{"compound": "delafossite CuTaN₂", "system": "+2.4% equibiaxial strain in (0001)", "method": "MACE-MPA-0 (machine-learned potential)", "atomic volume [Å³/atom]": 13.2, "expt.": "unstrained CuTaN2 (R-3m): volume 12.38 Å³/atom (293 K, diffraction)"}
{"compound": "NaBaIn2GaP4", "space_group": "P-42m", "system": "-4.5% uniaxial strain along [001]", "method": "DFT-PBE", "atomic volume [Å³/atom]": 28.1}
{"compound": "S", "space_group": "Pbam", "system": "ε_[001] = -1%, uniaxial", "method": "PBE+D3(BJ)", "atomic volume [Å³/atom]": 20.5, "expt.": "unstrained S (Fddd): volume 25.52 Å³/atom (diffraction)"}
{"compound": "NbRh", "space_group": "Pmma", "system": "+1% uniaxial strain along [010]", "method": "CHGNet 0.3.0 (machine-learned potential)", "atomic volume [Å³/atom]": 16.2, "expt.": "unstrained NbRh (Pmma): volume 15.25 Å³/atom (diffraction)"}